Computed values

compound, symmetry, system, theory, remark, magnetic moment [μB/atom], observed
tetragonal Au7CoSi2, No. 139, -, PBEsol+SOC, -, 0.2, -
C14H24N2NiO15P4, C2/c, -, LDA+U, -, 0.0, -
tetragonal AgAuCoIn, No. 119, at 6 GPa, AM05, -, 0.0, -
tetragonal FeMo2Pt9, No. 123, at the lattice parameters of Cr2FePt9, BEEF-vdW, -, 0.5, -
rhombohedral CoNi7, No. 166, -, LDA, -, 0.7, -
L12 Pt3V, -, at 3 GPa, GGA-PBEsol, -, 0.3, "Pt3V (Cu3Au type, Pm-3m) at ambient pressure: saturation moment per atom 0.0253 μB (atomically ordered)"
tetragonal Ge2NpRh2, No. 139, [001] axis strained uniaxially by +1.5%, GGA-PBEsol, -, 0.8, -
tetragonal CoLi5O2Se, No. 123, -, AM05+U+SOC, -, 0.2, -
tetragonal CCoEr, No. 131, [100] axis strained uniaxially by +1.6%, r²SCAN, "doubtful: the cells may be in different spin or electronic states, so their differences needn't come from the stated change", 1.3, -
Fe3Ni2, P4/mmm, "+1.6% uniaxial strain along [100], other dimensions held", GGA-PBEsol, -, 1.7, "unstrained Fe0.6Ni0.4 (alloy, Fm-3m): saturation moment per atom 1.673 μB (5 K, SQUID magnetometry)"
hexagonal CoFe2Pt, No. 187, -, r²SCAN, -, 2.0, -
tetragonal Ga2NdSb, No. 123, -, GGA-PBEsol, -, 0.8, -
cubic CoV, No. 221, -, HSE, -, 1.0, -
monoclinic Co3Ni4Pd, No. 8, -, HISS, -, 1.2, -
Ru2FeNiAl4, P4mm, -, mTASK, -, 0.3, -
trigonal CeLi3Sb2, No. 164, +3.6% [11-20]/[1-100] shear strain, WC, -, 0.2, -
trigonal Fe2Pt7, No. 162, [0001] axis strained uniaxially by +1%, WC, -, 0.9, -
Mn3Sn, P63/mmc, -, LDA, -, 1.1, -
rhombohedral F6NaRh, No. 148, "+1% biaxial strain in (0001), no Poisson relaxation", HSE, -, 0.2, -
tetragonal Ag2CeIn, No. 131, -, r²SCAN, -, 0.3, -
Sr2YFe3O9, P-3m1, -, r²SCAN, -, 0.8, -
Rb2VCl2Br4, I4/mmm, spins up-up-down, GGA-PBEsol, -, 0.0, -
C4H8CuN2O4, P21/c, at 6 GPa, r²SCAN+D3(BJ), -, 0.1, -
cubic Fe4HfZr, No. 216, [001] axis strained uniaxially by -2%, HSE, -, 1.3, -
Sr2Rh4NiP3, P-4m2, +2% biaxial strain in the (100) plane, vdW-DF2, -, 0.0, -
tetragonal As2MoNi9, No. 123, at the lattice parameters of MoNi9Sb2, r²SCAN, -, 0.3, -
orthorhombic Mo3Te8V, No. 25, -, r²SCAN+rVV10, -, 0.1, -
cubic Fe4GaIn3Ir8, No. 221, at the lattice parameters of Fe4Co8In3Ga, r²SCAN-L, -, 1.0, -
orthorhombic CoHf2Ir2MoSi3, No. 38, -, r²SCAN, -, 0.2, -
fcc neptunium dihydride, -, +0.8% equibiaxial strain in (001), GGA-PBEsol, not the ground state, 1.3, -
CuGeF4, C2/c, at 6 GPa, r²SCAN0, -, 0.2, -
BeMnSe2, I-42d, -, HLE17, -, 0.0, -